DFT results

Task: estimate the HSE06 hybrid DFT result for RbK2OCl (P4/mbm, tetragonal).
Answer: calculated smallest direct gap 2.198 eV

Task: estimate the r2SCAN+SOC result for LuMoO4Br (P-1, triclinic).
Answer: calculated smallest direct gap 2.595 eV

Q: What does evGW0@PBEsol give for BiF3 (Cmcm)?
A: The calculated smallest direct gap is 7.262 eV.

Task: estimate the HSE06 hybrid DFT result for CaHgCl2 (R-3m) (+1.12% shear strain between [0001] and [11-20]).
Answer: calculated smallest direct gap 3.933 eV

Task: estimate the DD-r2SCANH result for NaCl2F (P4/mmm, tetragonal).
Answer: calculated smallest direct gap 5.165 eV

Q: What does GGA-PBEsol give for barium thiosilicate (Ba2SiS4) (Ama2, orthorhombic)?
A: The calculated smallest direct gap is 3.171 eV.

Task: estimate the revPBE0 result for ordered Ge0.5Si0.5S2 (I-4, tetragonal).
Answer: calculated smallest direct gap 4.618 eV

Task: estimate the HSE06 hybrid DFT result for ordered Ga0.25Al0.75N (Amm2, orthorhombic) (-0.5% biaxial strain in the (001) plane).
Answer: calculated smallest direct gap 4.516 eV
Experimentally, Ga0.25Al0.75N (alloy, wurtzite, P63mc) has a band gap of 5.25 eV (film, 300 K, deep-UV photoluminescence).

Q: What does GGA-PBEsol give for BeZn3SeTeS2 (Pmm2, orthorhombic)?
A: The calculated smallest direct gap is 1.113 eV.

Q: What does r2SCAN meta-GGA give for CuGa3As2Te2 (P-4m2) (+1% biaxial strain in the (110) plane)?
A: The calculated smallest direct gap is 0.248 eV.

Task: estimate the WC result for Ba2PtH4 (I4/mmm).
Answer: calculated smallest direct gap 1.734 eV

Q: What does HSE06 hybrid DFT give for AlBP2 (Pmn2_1, orthorhombic) (+0.75% uniaxial strain along [100])?
A: The calculated smallest direct gap is 1.393 eV.

Task: estimate the DD-PBE0 result for theta-alumina (+2.4% uniaxial strain along [100]).
Answer: calculated smallest direct gap 8.171 eV
Experimentally, unstrained Al2O3 (α, R-3c) has a band gap of 8.7 eV (single crystal).

Task: estimate the DSH result for Pb2TiF8 (C2/m, monoclinic) (on the lattice of Sn2TiF8).
Answer: calculated smallest direct gap 6.384 eV

Task: estimate the DD-r2SCANH result for Cd2HgZn2Te5 (R3m, rhombohedral).
Answer: calculated smallest direct gap 1.268 eV

Q: What does HSE06 hybrid DFT give for Hf2TiGeO8 (C222, orthorhombic) (on the lattice of Hf2SnGeO8)?
A: The calculated smallest direct gap is 4.466 eV.

Q: What does LDA (VWN) give for Ba2AgP (R-3m, rhombohedral)?
A: The calculated smallest direct gap is 0.749 eV.

Q: What does DD-PBE0 give for CdSiF6 (R-3) (-1% biaxial strain in the (10-10) plane)?
A: The calculated smallest direct gap is 11.61 eV.

Task: estimate the HSE06 hybrid DFT result for Ca2Sc2O5 (P4/mmm, tetragonal).
Answer: calculated smallest direct gap 3.833 eV

Q: What does GGA-PBEsol give for Sr2LaTaO6 (R-3)?
A: The calculated smallest direct gap is 3.934 eV.

Task: estimate the mBJ result for ordered In0.8Al0.2N (Imm2, orthorhombic).
Answer: calculated smallest direct gap 1.071 eV

Q: What does optB88-vdW give for LiHSe (Cc) (+1.6% uniaxial strain along [001], other dimensions held)?
A: The calculated smallest direct gap is 2.677 eV.

Q: What does GGA-PBEsol give for LiNaAg2Se2 (P-3m1) (remark: doubtful: the gap is so narrow that the bands may be crossed or inverted)?
A: The calculated smallest direct gap is 0.062 eV.

Q: What does RS-DDH give for magnesium orthotitanate (Mg2TiO4) (P-3m1, trigonal) (+4.5% shear strain between [1-100] and [0001])?
A: The calculated smallest direct gap is 7.248 eV.